HfCo2 (Fd-3m): calculated and measured properties

Lattice constant a. Calculations give 6.789 Å with DFT (r2SCAN), 6.769 Å with DFT (PBEsol) and 6.697 Å with DFT (LDA). Measurements give 6.896 Å (C15, 298 K).

Volume. Calculations give 12.91 Å³/atom with revTPSS, 12.93 Å³/atom with PET-OMAD-S (machine-learned potential), 13.04 Å³/atom with DFT (r2SCAN), 13.06 Å³/atom with TPSS, 13.58 Å³/atom with MACE-MPA-0 (machine-learned potential), 12.93 Å³/atom with DFT (PBEsol), 13.51 Å³/atom with DFT (PBE), 13.46 Å³/atom with PET-OMat-S (machine-learned potential), 14.26 Å³/atom with vdW-DF2, 13.49 Å³/atom with CHGNet 0.3.0 (machine-learned potential) and 12.52 Å³/atom with DFT (LDA). Measurements give 13.68 Å³/atom (diffraction).

C11. Calculations give 306.5 GPa with DFT (PBEsol), 251.1 GPa with PET-OMat-S (machine-learned potential) and 215.3 GPa with CHGNet 0.3.0 (machine-learned potential). In the lab it is 256 GPa.

Bulk modulus. Calculations give 169.1 GPa with PET-OMat-S (machine-learned potential) and 168.8 GPa with CHGNet 0.3.0 (machine-learned potential). Measurements give 167 GPa.

Formation energy. Calculations give -0.375 eV/atom with PET-OMat-S (machine-learned potential), -0.211 eV/atom with DFT (r2SCAN), -0.368 eV/atom with TPSS, -0.326 eV/atom with vdW-DF2, -0.438 eV/atom with DFT (LDA), -0.405 eV/atom with DFT (PBEsol) and -0.37 eV/atom with MACE-MPA-0 (machine-learned potential). In the lab it is -118 kJ/mol, or -0.408 eV per atom (formation enthalpy, by direct synthesis calorimetry) and -118.2 kJ/mol, or -0.4084 eV/atom (formation enthalpy, 298 K, direct synthesis calorimetry).

Debye temperature. Calculations give 340.6 K with PET-OMat-S (machine-learned potential), 235.5 K with CHGNet 0.3.0 (machine-learned potential) and 404.9 K with DFT (PBEsol). Measurements give 368 K (from elastic constants).